Calculated properties

Cd4MnFe4Al6S20 in I-42m by r²SCAN → D_calc 3.28 g/cm^3, ΔE vs. competing phases 39 meV atom⁻¹, cohesive energy E_c 3.98 eV per atom
Mg4Ni2GeO8 in I4/mmm by r2SCAN+U → D_calc 4.71 g/cm^3, ΔE vs. competing phases 12 meV atom⁻¹
La2NiInO6 in P63/mcm by r2SCAN+U (remark: the magnetic order is undecided) → maximum local magnetic moment 1.18 Bohr magnetons, magnetization 0.00 T, absolute spin polarisation at the Fermi level 0.00 %, lowest energy among non-FM spin configurations, referenced to FM 0.0 meV per magnetic atom
magnesium dimolybdate in P21/c by r2SCAN+rVV10 → magnetization M 0.0 μ_B/atom
In3WO6 in P-1 by HSE06 (remark: the magnetic order is undecided) → magnetization M 0.0 μ_B/atom
6H-silicon carbide in P63mc by HSE06 → calculated bandgap energy 2.9 eV; vs measured: band gap 3.03 eV (6H)
CuAlMo2N4 in R-3m by r²SCAN → bulk elastic modulus 282 GPa
BaSrCu2S3 in P21/m by r²SCAN → heat of formation -1.4 eV per atom
Ag4MnO3S in P1 by r2SCAN+rVV10 (remark: the magnetic order is undecided) → maximum local magnetic moment 4.22 Bohr magnetons, magnetization 0.02 T, absolute spin polarisation at the Fermi level 5 %, lowest energy among non-FM spin configurations, referenced to FM -51 meV per magnetic atom
V2CuSn in C2/m by r²SCAN → D_calc 7.70 g/cm^3, ΔE vs. competing phases 28 meV atom⁻¹, cohesive energy E_c 4.22 eV per atom, total density of states (TDOS) at E_F 0.10 per eV per atom
PtTi4N3 in P-6m2 by r²SCAN → bulk elastic modulus 252 GPa
titanium nickel tin in P63mc, (10-12) surface plane, no spin by r²SCAN (remark: may be polar) → surface energy σ 2.0 J/m^2
cuprous ferrite in Pca21 by r2SCAN+U → V/N 14 Å³ per atom; vs measured: CuFeO2 (R-3m): volume 11.41 Å³/atom (diffraction)
ScVO4 in P2/c by r²SCAN → D_calc 4.34 g/cm^3, cohesive energy E_c 6.41 eV per atom; vs measured: ScVO4 (I41/amd): density 3600 kg/m³
La2FeNiSi2 in P-4m2 by r²SCAN → D_calc 6.11 g/cm^3, ΔE vs. competing phases 31 meV atom⁻¹, cohesive energy E_c 5.05 eV per atom, total density of states (TDOS) at E_F 0.66 per eV per atom
FeSc2TaS6 in P-31m by HSE06 → V/N 20 Å³ per atom
Sr8ScAl3Ru4O24 in Pm-3m by r2SCAN+U → V/N 12 Å³ per atom
GaRhF6 in P-31m by r²SCAN → calculated bandgap energy 2.6 eV
AlO(NO3) in I-4 by the RPA on formation and cohesion (on r2SCAN's orbitals) → RPA formation energy -1.40 eV per atom, E_coh (RPA) 4.37 eV per atom
Cu2BeGeSe4 in I-4, (110) surface plane by r2SCAN+rVV10 → surface energy σ 0.9 J/m^2
NiAs-type vanadium monotelluride in P63/mmc by r2SCAN+rVV10 → V/N 23 Å³ per atom; vs measured: volume 20.61 Å³/atom (diffraction)
MnFeF6 in P1 by r2SCAN+U → heat of formation -2.7 eV per atom
tavorite-type lithium nickel fluorosulfate by r2SCAN+U → magnetization M 0.0 μ_B/atom
Si3S7 in P1 by r2SCAN+rVV10 → magnetization M 0.0 μ_B/atom